First-principles data

Formula; Space group; Case; Method; Remark; Result; measured
potassium lithium iridium oxide KLi6IrO6; No. 166; -; OFR2; -; "density of states within about 0.4 eV of the Fermi level 0.294 states/eV per atom; spin polarisation near the Fermi level -80.61 %; largest spin moment on one atom 1.141 μB"; -
PtSSe; C2/m; Bi substituting for Se (site 1 of 2), 1 in 8; MVS; -; calculated gap between filled and empty levels 0.000 eV; -
TiPtS3Te; P3m1; As substituting for S (site 3 of 3), 8.33% As; vdW-DF3-opt2; -; density of states within about 0.4 eV of the Fermi level 0.496 states/eV per atom; -
fluorite-type AuIn2; -; substitutional Y impurity at the Au site (Y_Au), 1 out of 8; HSE06 hybrid DFT; doubtful: it includes the strain energy of another functional's geometry; substitution energy 1.4 eV; -
intermetallic Zr3Pt2Ni; No. 11; -; r2SCAN meta-GGA; -; density of states within about 0.4 eV of the Fermi level 0.687 states/eV per atom; -
anti-CdI2-type dititanium oxide; No. 164; substitutional P impurity at the O site (P_O), 1 out of 9; GFN1-xTB (tight binding); -; density of states within about 0.4 eV of the Fermi level 2.826 states/eV per atom; -
beryllium zinc telluride Be2ZnTe3; No. 9; -; r2SCAN meta-GGA; -; volume 24 Å³/atom; -
V2Te3; C2/m; sheet, 1 layer; rVV10; -; density of states within about 0.2 eV of the Fermi level 0.630 states/eV per atom; -
mercury zinc sulfide HgZn2S3; No. 36; (010) slab, film thickness 10.2 Å; DFT (PBEsol); -; ionization potential 5.6 eV; -
thallium cobalt bismuth chloride TlCoBiCl6; No. 149; substitutional Br impurity at the Cl site (Br_Cl), 1 out of 18; HSE06 hybrid DFT; -; "lattice constant a 6.794 Å; lattice constant c 7.141 Å; mean distance from the doped site to its 2 nearest neighbours 2.751 Å; change in volume per atom 0.567 %"; -
Hf3Zr2SSe9; No. 8; -; rVV10; -; lowest optical phonon at the zone centre (negative if imaginary) 30.81 cm⁻¹; -
AsSBr; No. 11; -; r²SCAN+D3(BJ); -; volume 26 Å³/atom; -
iron oxide Fe5O8; No. 12; (110) slab, film thickness 9.5 Å; r2SCAN meta-GGA; -; magnetic moment 1.5 μB/atom; -
LiVO2; I41/amd; neutral Li vacancy, 32-atom cell; HSE06 hybrid DFT; doubtful: the run may have ended in a false, metastable or unconverged electronic or spin state; "density of states within about 0.4 eV of the Fermi level 0.166 states/eV per atom; spin polarisation near the Fermi level 6.48 %; net spin moment of the cell 0.872 μB; largest spin moment on one atom 1.606 μB"; -
intermetallic MnFeNi6; No. 123; substitutional Co impurity at the Ni site (Co_Ni) (next to 2 Fe, 2 Mn and 8 Ni), 1 out of 24; EV93; -; "density of states within about 0.4 eV of the Fermi level 0.723 states/eV per atom; spin polarisation near the Fermi level -30.11 %; net spin moment of the cell 41.04 μB; largest spin moment on one atom 3.353 μB"; -
InGa4P2N2Sb; No. 8; -; DFT (PBEsol); -; volume 18 Å³/atom; -
strontium iridium nickel antimonide SrIrNiSb2; No. 129; (100) slab, film thickness 13.6 Å; HISS; doubtful: it includes the strain energy of another functional's geometry; surface energy 0.9 J/m2; -
scandium nickel silicide Sc2Ni3Si; No. 194; (10-10) slab, film thickness 4.3 Å; DFT (PBEsol); -; surface energy 2.0 J/m2; -
zirconium iron silicide Zr2FeSi2; No. 127; (100) slab, film thickness 6.1 Å; r2SCAN meta-GGA; -; surface energy 2.2 J/m2; -
Y2SiS; I41/amd; Cl substituting for S, 10% Cl; DFT (PBEsol); -; density of states within about 0.4 eV of the Fermi level 0.246 states/eV per atom; -
BaHOBr; No. 62; (010) slab, film thickness 10.8 Å; HSEsol+SOC; -; calculated band gap 5.2 eV; -
Cu3Au-type VIr3; -; substitutional In impurity at the Ir site (In_Ir), 1 out of 24; DFT (PBEsol); -; substitution energy 1.5 eV; -
strontium uranium copper sulfide Sr2UCu2S5; No. 12; -; PBEsol+SOC; -; magnetic moment 0.2 μB/atom; -
scandium monosulfide (ScS); No. 194; (10-10) slab, film thickness 9.2 Å; HSE06 hybrid DFT; -; calculated band gap 0.0 eV; bulk ScS (Fm-3m): band gap 0 eV (metallic, no gap)
intermetallic BaPd2Ag4; No. 139; (100) slab, film thickness 10.5 Å; SG4; -; density of states within about 0.2 eV of the Fermi level 0.372 states/eV per atom; -
CdAlSbSe; R3m; Sn substituting for Sb, 1 in 16; DFT (PBEsol); doubtful; "net spin moment of the cell 0.485 μB; largest spin moment on one atom 0.050 μB"; -
RhPt; R-3m; (10-11) surface, 4.7 Å film; r²SCAN+SOC; -; calculated band gap 0.0 eV; -
CoBr2; P-3m1; sheet, 1 layer; HSE12; -; largest spin moment on one atom 2.687 μB; -
VPt5Ni6; Immm; (001) surface, 16.9 Å film; HSE06 hybrid DFT; -; work function 5.1 eV; -
γ′-Ni3Al; Pm-3m; Pb substituting for Ni, 16.7% Pb; WC; -; "density of states within about 0.4 eV of the Fermi level 0.587 states/eV per atom; net spin moment of the cell 0.000 μB; largest spin moment on one atom 0.000 μB"; -
scandium gallium aluminum nitride ScGa3Al2N6; No. 3; -; r2SCAN meta-GGA; -; "onset of strong absorption (10 per μm) 4.275 eV; reflectance at 589 nm 16.62 %; refractive index at 589 nm 2.377; extinction coefficient at 589 nm 0.000; refractive index at 193 nm 2.889; extinction coefficient at 193 nm 1.751"; -
intermetallic Ba3Sr; No. 63; (001) slab, film thickness 10.3 Å; r2SCAN meta-GGA; -; surface energy 0.3 J/m2; -